HfZr3Nb2N6 (space group P-6m2) was studied in r²SCAN, where its electrical resistivity at 300 K equals 55.0 uOhm cm.
rhombohedral ordered Ga0.5Al0.5P0.5As0.5 (space group R3m) was studied in LDA, where its mean atomic volume equals 21.2 Å³/atom.
hexagonal TaTe (space group P-6m2) was studied in HSE06, where its mean atomic volume equals 21.0 Å³/atom.
Within r2SCAN+D3(BJ), trigonal SnPt2Se6 (space group P-3m1) (remark: without LO-TO splitting) is found to have an ω_max(Γ) of 262 1/cm.
monoclinic Zn2Cd4Te5Se (space group Cm) was studied in PET-MAD-S 1.6 (machine-learned potential), where its mean atomic volume equals 31.8 Å³/atom.
Within mBJ, monoclinic RbO3Cl (space group P2_1/m) (constrained to the KO3Cl lattice) is found to have a calculated band gap of 7.60 eV.
Within mBEEF, tetragonal Lu2VAsO8 (space group I-4m2) is found to have a heat of formation of -2.93 eV atom⁻¹.
Within r²SCAN, In5GaP5As (space group P3m1) (+1% biaxial strain in the (11-20) plane) is found to have an E_strain of 2.160 meV per atom and an avg. in-plane stress (+ = tension) of 1.356 GPa.
Within PET-OMAD-S (machine-learned potential), rhombohedral MgBe2Zn2Se5 (space group R3m) is found to have a bulk modulus B of 63 GPa.
ZnYPd2 (space group P4/mmm) was studied in PBEsol, where its mean atomic volume equals 17.2 Å³/atom.
Within Stillinger-Weber (force field), Cd4Hg2Se2TeS3 (space group C2) (at 6 GPa) (remark: without LO-TO splitting) is found to have an ω_max(Γ) of 386 1/cm.
In experiments on CdO (Fm-3m), the volume is 12.94 Å³/atom (diffraction). Within PBEsol, CdO (space group P63/mmc) is found to have a mean atomic volume of 15.2 Å³/atom.
monoclinic ordered BaCaSi0.5Ge0.5Se4 (space group Pm) was studied in GAM, where its heat of formation equals -1.12 eV atom⁻¹.
tetragonal Ni2CuAl4 (space group I4/mmm) was studied in r²SCAN, where its mean atomic volume equals 13.5 Å³/atom.
monoclinic ordered BaO4I0.5Br1.5 (space group C2) was studied in PBEsol, where its m_e* equals 0.65 m_e.
tetragonal CaSn2S3 (space group I4/mmm) (+0.5% axial strain in the [100] direction) was studied in vdW-DF3-opt2, where its mean atomic volume equals 24.0 Å³/atom.